When the (100) surface of NaNiF5 (space group P212121) (no spin) is calculated with r²SCAN, the E_surf is 0.1 J m-2.

We ran r2SCAN+rVV10 on the (01-11) face of Cd2OSc2 (space group P-3m1) and found that its E_surf is 1.1 J m-2.

We ran r2SCAN+rVV10 on Be2C3Si2 (space group I-4m2) and found that its G-modulus is 219 GPa and its elastic modulus is 495 GPa.

We ran Boltzmann equation in r2SCAN on Al2As4MgSi (space group I-4) (temperature: 300) and found that its average κ_L (r2SCAN, 300 K) is 35.5 W/m-K, its minimum principal component of κ_ph(300 K) from the BTE at the r²SCAN level is 32.31 W/m-K, its max-to-min anisotropy ratio of the phonon thermal conductivity at 300 K from r²SCAN BTE calculations is 1.15, its ⟨Γ/ω⟩ (phonon BTE, r2SCAN, 300 K) is 0.39 % and its fractional contribution of intermode tunnelling to κ_ph at T = 300 K from the phonon Boltzmann equation in r2SCAN is 0.20 %.

We ran r²SCAN on the (131) face of N5Y6 (space group C2/m) and found that its vacuum work function is 2.2 eV.

When Cl2HgPtTe2 (space group P3121) is calculated with r2SCAN+rVV10, the bulk modulus B is 27 GPa.

When InLiPtTi (space group F-43m) is calculated with r²SCAN, the formation enthalpy is -0.6 eV/atom.

We ran HSE06 on α-tin telluride and found that its theoretical E_g^dir is 0.49 eV and its theoretical E_g (with SOC) is 0.36 eV. Experiment gives SnTe (rock salt, Fm-3m) a band gap of 0.18 eV.

When InMg2SbTe2 (space group P3m1) is calculated with r2SCAN+rVV10, the formation enthalpy is -0.7 eV/atom.

When GeSn2Te3 (space group Pnma) is calculated with r²SCAN, the theoretical E_g is 0.6 eV.

We ran r²SCAN on B2 ZrCo (space group Pm-3m) and found that its largest local moment is 1.50 μ_B, its magnetization is 0.35 T, its unsigned degree of spin polarisation at E_F is 56 % and its energy change from FM to the most stable non-FM ordering is 17 meV per magnetic atom.

We ran r²SCAN on As4Ga3Zn (space group I-42m) and found that its formation enthalpy is -0.3 eV/atom.

When Cu2Gd2La2O10Ti (space group P21/c) is calculated with r2SCAN+U, with HSE06's ε∞, the maximum zone-center phonon frequency with LO-TO splitting is 756 cm^-1 and the greatest of the three principal refractive indices is 2.26.

When BIn3O6 (space group P63/m) is calculated with HSE06, the theoretical E_g^dir is 3.49 eV, the theoretical E_g (with SOC) is 3.49 eV, the density ρ is 5.85 g/cm^3 and the energy above the convex hull of competing phases is 96 meV atom⁻¹.

We ran r2SCAN+DMFT at 600 K with a fixed double counting on Fe2Ge2Mn (space group Pmma) and found that its visible light transmittance of a 10 nm metal film (DMFT) is 26 %, its PM-phase bandgap E_g in the DMFT calculation of optical spectra is 0.0 eV, its DMFT optical conductivity integrated up to 0.5 eV, normalized to the band-structure value is 68 %, its α_DMFT(λ = 5000 nm) is 27.4 per μm, its DMFT reflectance at 5000 nm is 83 % and its share of incident solar energy absorbed by a flat surface in DMFT is 46 %.

We ran r²SCAN on the (101) surface of ZnGa4ON4 (space group Imm2) (remark: may be polar) and found that its E_surf is 2.0 J m-2.

We ran r²SCAN on Ag2MgSn (space group Fm-3m) and found that its cell volume per atom is 19 Å³/atom.

When Au2Pd7Y3 (space group P4/mmm) (spin-orbit: if heavy) is calculated with the bands' velocities (r2SCAN, with PBEsol's spin-orbit correction), the unscreened plasma frequency ω_p from the r²SCAN functional is 3.46 eV.

When SrAs2O6 (space group P-31m) is calculated with HSE06 with spin-orbit coupling where it matters, at 300 K, the HSE06 electron DOS mass is 0.46 m₀.

We ran r²SCAN on Mg2Sn(CN2)N2 (space group P-3m1) and found that its Debye velocity v_D is 3.16 km s⁻¹, its maximum sound velocity over all directions is 9.28 km s⁻¹, its minimum acoustic velocity v_min over all propagation directions is 1.47 km s⁻¹, its longitudinal acoustic impedance of the polycrystalline aggregate is 30.7 MRayl and its Cahill–Watson–Pohl κ_L,min at T = 300 K is 1.22 W/m-K.

When Ca2N2Zr (space group R-3m) is calculated with r2SCAN+rVV10, from the optical spectrum, the intraband plasma frequency is 3.63 eV.

When CuPt-ordered Ga2AsP (space group R3m) is calculated with strained cells' levels (r2SCAN, without spin-orbit coupling), the DP constant for holes is 3.2 eV.

When BF6P (space group P212121) is calculated with HSE06, the theoretical E_g^dir is 7.67 eV.

When Br4Cl2LuSc (space group C2/m) is calculated with r2SCAN+rVV10, the G-modulus is 12 GPa and the elastic modulus is 31 GPa.

We ran G0W0 from r2SCAN, with spin-orbit coupling where it matters, at 300 K on Pd2HfS6 (space group P3m1) and found that its n-type DOS effective mass m_d* at the G₀W₀ level is 2.45 m₀.

When platinum dioxide (space group R-3m) is calculated with optB86b-vdW, the cell volume per atom is 12 Å³/atom.

We ran r2SCAN, for the best-conducting or the mean polarisation on Pr2ZnGe4 (space group Pnma) (remark: above a zero of ε1 at 2.96 eV that is too damped to count) and found that its ħω_p of the lowest plasmon (most conductive polarisation or polarisation average) is 14.98 eV.

We ran r2SCAN+U on 2H delafossite CoCuO2 and found that its bulk modulus B is 201 GPa.

We ran r²SCAN on ScNb2MoC3H (space group P3m1) and found that its density ρ is 6.79 g/cm^3, its E_coh is 6.44 eV/atom and its electronic density of states at the Fermi level N(E_F) is 0.443 per eV per atom.

We ran r²SCAN on Hf6N7Nb (space group R3m) and found that its magnetic moment is 0.0 μB/atom.

When rutile TaO2 (space group P42/mnm) is calculated with r2SCAN, intrinsic part, bands filled at 300 K, the unconventional spin Hall conductivity (r²SCAN, spin polarisation along the spin flow) is 61 ħ/e S/cm and the spin-Hall conductivity (SHC) at the r²SCAN level is -64 ħ/e S/cm.

We ran r²SCAN on AlF6NOZn (space group C2/m) and found that its cell volume per atom is 13 Å³/atom.